Cs3Zn(NO3)I4 (Pnma): theory against experiment

Volume
- calculated, r²SCAN+rVV10: 33.6 Å³/atom
- measured: 34.93 Å³/atom (diffraction)